We ran DFT-r2SCAN on monoclinic Ca2SnIrO6 (P21/c) and found that its shear modulus is 74.9 GPa, its Young's modulus is 197 GPa, its Poisson ratio is 0.31, its density is 6.76 g/cm³, its hydrostatic bulk modulus is 176 GPa and its universal anisotropy index is 0.26. When cubic Cu3CoSe4 (P-43m) is calculated with DFT-r2SCAN, the shear modulus is 19.4 GPa, the Young's modulus is 49.5 GPa, the Poisson ratio is 0.28, the density is 5.72 g/cm³, the hydrostatic bulk modulus is 37.3 GPa and the universal anisotropy index is 0.00. We ran DFT-r2SCAN on orthorhombic ZrNb2Mo (Immm) and found that its shear modulus is 43.4 GPa, its Young's modulus is 119 GPa, its Poisson ratio is 0.38, its density is 8.39 g/cm³, its hydrostatic bulk modulus is 159 GPa and its universal anisotropy index is 2.4. We ran DFT-r2SCAN on tetragonal Gd2Pd2Pb (P4/mbm) and found that its shear modulus is 32.4 GPa, its Young's modulus is 86.6 GPa, its Poisson ratio is 0.34, its density is 10.7 g/cm³, its hydrostatic bulk modulus is 87.6 GPa and its universal anisotropy index is 0.08. In experiments on MgTi2O5 (Cmcm), the Young's modulus is 250 GPa (298 K), the density is 3.58 g/cm³ and the bulk modulus is 165 GPa (karrooite (pseudobrookite type), ordered cations, K' fixed at 4, high-pressure X-ray diffraction). We ran DFT-r2SCAN on pseudobrookite-type MgTi2O5 and found that its shear modulus is 79.3 GPa, its Young's modulus is 207 GPa, its Poisson ratio is 0.31, its density is 3.66 g/cm³, its hydrostatic bulk modulus is 176 GPa and its universal anisotropy index is 0.25. We ran r2SCAN+rVV10 on monoclinic SrCa5Te6 (C2/m) and found that its shear modulus is 26.5 GPa, its Young's modulus is 65.3 GPa, its Poisson ratio is 0.23, its density is 4.45 g/cm³, its hydrostatic bulk modulus is 40.7 GPa and its universal anisotropy index is 0.65. We ran DFT-r2SCAN on cubic Ag4(SO4)Te (P213) and found that its shear modulus is 16.0 GPa, its Young's modulus is 42.7 GPa, its Poisson ratio is 0.34, its density is 6.51 g/cm³, its hydrostatic bulk modulus is 43.8 GPa and its universal anisotropy index is 0.03. When tetragonal Pd4Au4In (I4/mmm) is calculated with DFT-r2SCAN, the shear modulus is 36.5 GPa, the Young's modulus is 102 GPa, the Poisson ratio is 0.39, the density is 14.8 g/cm³, the hydrostatic bulk modulus is 160 GPa and the universal anisotropy index is 1.4. As measured, NbN (hexagonal epsilon-NbN, P63/mmc) has a Poisson's ratio of 0.272 (ceramic, 300 K, ultrasonic interferometry) and a bulk modulus of 360 GPa (powder, synchrotron XRD in diamond-anvil cell). As measured, NbN (hexagonal) has a density of 8.4 g/cm³. As measured, NbN (phase not stated) has a shear modulus of 156 GPa (isotropic average). As measured, NbN (ε, hexagonal, P63/mmc) has a Young's modulus of 480 GPa. We ran DFT-r2SCAN on tetragonal NbN (I41md) and found that its shear modulus is 245 GPa, its Young's modulus is 589 GPa, its Poisson ratio is 0.20, its density is 8.17 g/cm³, its hydrostatic bulk modulus is 331 GPa and its universal anisotropy index is 0.06. When monoclinic Ti3Ni2Pd2As4 (Pm) is calculated with DFT-r2SCAN, the shear modulus is 62.6 GPa, the Young's modulus is 164 GPa, the Poisson ratio is 0.31, the density is 7.48 g/cm³, the hydrostatic bulk modulus is 143 GPa and the universal anisotropy index is 0.16. We ran DFT-r2SCAN on tetragonal Sc2MgCo (P4/mmm) and found that its shear modulus is 44.5 GPa, its Young's modulus is 109 GPa, its Poisson ratio is 0.22, its density is 3.64 g/cm³, its hydrostatic bulk modulus is 64.1 GPa and its universal anisotropy index is 0.77. We ran DFT-r2SCAN on Zr2TaB6 (P6/mmm) and found that its shear modulus is 227 GPa, its Young's modulus is 530 GPa, its Poisson ratio is 0.17, its density is 8.03 g/cm³, its hydrostatic bulk modulus is 265 GPa and its universal anisotropy index is 0.23. We ran DFT-r2SCAN on orthorhombic Ca3Pt2Ge3 (Cmcm) and found that its shear modulus is 38.4 GPa, its Young's modulus is 98.5 GPa, its Poisson ratio is 0.28, its density is 7.18 g/cm³, its hydrostatic bulk modulus is 75.3 GPa and its universal anisotropy index is 0.07. We ran DFT-r2SCAN on monoclinic Ca2GaSi (P21/m) and found that its shear modulus is 37.4 GPa, its Young's modulus is 89.5 GPa, its Poisson ratio is 0.20, its density is 2.95 g/cm³, its hydrostatic bulk modulus is 48.6 GPa and its universal anisotropy index is 0.19. When Y5CoRh4 (P4/mmm) is calculated with DFT-r2SCAN, the shear modulus is 41.2 GPa, the Young's modulus is 109 GPa, the Poisson ratio is 0.33, the density is 7.64 g/cm³, the hydrostatic bulk modulus is 106 GPa and the universal anisotropy index is 0.03. We ran DFT-r2SCAN on ThRu2B2 (Fddd) and found that its shear modulus is 59.1 GPa, its Young's modulus is 162 GPa, its Poisson ratio is 0.37, its density is 10.2 g/cm³, its hydrostatic bulk modulus is 202 GPa and its universal anisotropy index is 0.85.